First-principles data

| compound | symmetry | system | theory | remark | theoretical band gap [eV] | experimental value |
|---|---|---|---|---|---|---|
| rhombohedral BaTiO$_3$ | - | uniaxial [0001] strain of -2% | GW (G0W0@PBEsol) | - | 4.1 | unstrained BaTiO3 (tetragonal, P4mm): band gap 3.3 eV |
| CoCu2Au3In6 | P2/m | - | r2SCAN | - | 0.0 | - |
| SnWO$_5$ | I4mm, tetragonal | P = 1.5 GPa | B3LYP | - | 3.9 | - |
| NiClBr | - | free-standing 2D crystal | HSE06 | - | 3.4 | - |
| LiAlSn$_2$O$_6$ | Pmm2, orthorhombic | - | SCAN | - | 0.3 | - |
| GaSb | - | (110)-plane biaxial strain: +2.4% | r2SCAN | - | 0.0 | unstrained GaSb (zincblende, F-43m): band gap 0.75 eV (300 K) |
| W$_4$Ta$_3$ | C2/m, monoclinic | - | LDA | - | 0.0 | - |
| MgZnO$_2$ | P4/mmm, tetragonal | - | GW (G0W0@PBE) | - | 3.4 | Mg0.5Zn0.5O (alloy): band gap 4.5 eV (film, metastable solid solution) |
| TiSiC$_2$ | P3m1, trigonal | - | HSE06+D3(BJ) | - | 1.9 | - |
| AgCuS | Cmcm, orthorhombic | - | GW (G0W0@LDA) | doubtful: the step to a band edge, which was taken from another method's bands, may not hold here | 0.5 | AgCuS (room-temperature orthorhombic (beta), Cmc21): band gap 0.9 eV (optical diffuse reflectance) |
| Hg$_2$ZnTe$_3$ | C2, monoclinic | uniaxial [100] strain of +1% | r2SCAN+SOC | - | 0.8 | - |
| AlBN$_2$ | P$\bar{4}$m2, tetragonal | -3.6% (001) biaxial strain, out-of-plane dimension fixed | GW (G0W0@PBEsol) | - | 4.8 | - |